According to PET-OMat-S (machine-learned potential), TiRuPt2Si8 (P2/m, #10) (at 4 GPa) has a V/N of 16 Å3/atom.

At the PET-OMat-S (machine-learned potential) level, VMnB4 (Pmmm, #47) shows a V/N of 8 Å3/atom.

At the PET-OMAD-S (machine-learned potential) level, ordered Sr1.5Ca1.5AuHg (Amm2, #38) (+2% biaxial strain in the (001) plane) shows a V/N of 31 Å3/atom.

According to MACE-MPA-0 (machine-learned potential), NaV2O5 (Pmmn) has a V/N of 13 Å3/atom. As measured, NaV2O5 (Pmmn) has a volume of 12.25 Å³/atom (295 K, diffraction).

At the MEAM (force field) level, MnFeNi6 (P4/mmm, #123) (+3.6% uniaxial strain along [001]) shows a V/N of 11 Å3/atom.

According to PBE+D3(BJ), Ga4BAs5 (R3m, #160) has a V/N of 22 Å3/atom.

At the DFT (r2SCAN) level, K2AgLuCl6 (Fm-3m) shows a V/N of 29 Å3/atom.

At the DFT (PBEsol) level, ordered Sn0.5Si0.5C (P63mc, #186) (P3m1 order with 50% unlike pairs) shows a V/N of 13 Å3/atom.

According to DFT (r2SCAN), Ge3ZrO8 (Cmmm, #65) has a V/N of 10 Å3/atom.

At the PET-OMAD-S (machine-learned potential) level, ordered Mg0.5Cd0.5Te (P3m1, #156) shows a V/N of 34 Å3/atom.

At the SevenNet-l3i5 (machine-learned potential) level, SrMg4Zr (P-6m2, #187) shows a V/N of 27 Å3/atom.

According to PET-OMat-S+D3(BJ) (machine-learned potential), CdSnO2 (P4mm, #99) (at 3 GPa) has a V/N of 16 Å3/atom.

At the PET-OMAD-S (machine-learned potential) level, MgZn2Te3 (Imm2) shows a V/N of 30 Å3/atom.

According to SevenNet-l3i5 (machine-learned potential), MgCuO2 (P-6m2, #187) has a V/N of 11 Å3/atom.

At the DFT (PBE) level, HfSi5N8 (Pm, #6) shows a V/N of 12 Å3/atom.

At the MACE-MPA-0 (machine-learned potential) level, calcite-type magnesium carbonate shows a V/N of 10 Å3/atom. When it is measured, the volume is 9.31 Å³/atom (diffraction).

According to r²SCAN+SOC, Ba2HfPbO6 (P4/mmm, #123) (+1.2% uniaxial strain along [001]) has a V/N of 15 Å3/atom.

At the SevenNet-0 (machine-learned potential) level, TiGeO4 (P-421m, #113) shows a V/N of 10 Å3/atom.

At the PET-MAD-S 1.6 (machine-learned potential) level, Tl2SnPbI6 (P4/mmm, #123) shows a V/N of 48 Å3/atom.

According to PET-OMAD-S+D3(BJ) (machine-learned potential), SbBiSe2Te (R3m, #160) has a V/N of 27 Å3/atom.

At the revTPSS level, ordered Sc0.5Ga0.5N (P3m1, #156) shows a V/N of 13 Å3/atom.

According to DFT (PBE), Pb2TiSnO6 (I4mm) (at 6 GPa) has a V/N of 13 Å3/atom.

At the DFT (r2SCAN) level, InLiO (P4/mmm, #123) shows a V/N of 13 Å3/atom.

According to DFT (r2SCAN), CuGeO2 (P4/nmm, #129) (at 2.5 GPa) has a V/N of 14 Å3/atom.